| crystal | space group | observed | method | remark | theoretical bandgap [eV] |
|---|---|---|---|---|---|
| YNbO4 | P2/c | YNbO4 (C2/c): band gap 4.1 eV | DFT-HSE06 | - | 4.97 |
| BiZnF7 | Pmma | - | r2SCAN+rVV10 | - | 1.65 |
| Sc4C3 | I-43d | - | DFT-HSE06 | - | 1.03 |
| BaZrAs2 | R-3m | - | DFT-r2SCAN | - | 0.00 |
| Bi2O3 | P21212 | Bi2O3 (phase not stated): band gap 2.8 eV (300 K, direct) | DFT-HSE06 | - | 3.26 |
| BaZnS2 | Pnma | - | DFT-HSE06 | - | 2.87 |
| MgSn3 | P3m1 | - | DFT-r2SCAN | - | 0.00 |
| TiGe2F8 | Pc | - | DFT-HSE06 | - | 4.32 |
| CsY2AsS2 | P-3m1 | - | DFT-HSE06 | - | 1.31 |
| CoSi2O5 | C2/m | - | r2SCAN+U+rVV10 | - | 3.33 |
| K2C2O4 | P21/c | - | r2SCAN+rVV10 | - | 3.14 |
| Mg2Zn2Ti3O10 | C2/c | - | DFT-HSE06 | - | 4.56 |
| MnFeB | Fmmm | - | revTPSS | - | 0.00 |
| h-MgO | - | MgO (Fm-3m): band gap 7.8 eV | DFT-r2SCAN | - | 4.09 |
| NaRuO3 | P-31c | - | DFT-HSE06 | - | 2.24 |
| ZnGaPS | Pmn21 | - | DFT-HSE06 | - | 2.60 |
| Li2PbMgSn2O8 | P43212 | - | DFT-r2SCAN | - | 2.58 |
| SrCaYBiO6 | P-1 | - | DFT-HSE06 | - | 3.82 |
| CsMo4N5 | P4/mmm | - | DFT-r2SCAN | - | 0.00 |
| ReTeSeCl4 | I-4 | - | HSE06+D3 | - | 3.25 |
| Li2ZnSiS4 | Pmn21 | Li2ZnSiS4 (orthorhombic): band gap 3.9 eV | r2SCAN+rVV10 | - | 3.41 |
| TlBi5B10O24 | Pc | - | HSE06+D3 | - | 3.47 |
| Pb3Ru3O10 | P-3m1 | - | DFT-r2SCAN | - | 0.00 |
| La4Ti3O12 | P-3 | La4Ti3O12 (R-3): band gap 3.95 eV (powder, diffuse reflectance onset) | DFT-HSE06 | - | 4.50 |
| CuMg3AlTe5 | P1 | - | DFT-HSE06 | - | 2.67 |
| TiTaFe4Al2 | P4/mmm | - | DFT-r2SCAN | - | 0.00 |
| CsGaTiO4 | Pna21 | - | DFT-HSE06 | - | 5.96 |
| BaCu16Hg7Ge8S32 | P-42m | - | r2SCANh | - | 0.96 |
| LaYTeO6 | P212121 | - | DFT-HSE06 | - | 5.21 |
| ordered CoGa0.25Al0.75 | Im-3m | - | DFT-r2SCAN | - | 0.00 |
| Ca2LaTaO6 | Pc | - | DFT-HSE06 | - | 5.80 |
| Tb6ThSe8 | C2/m | - | DFT-r2SCAN | 4f levels left out | 0.00 |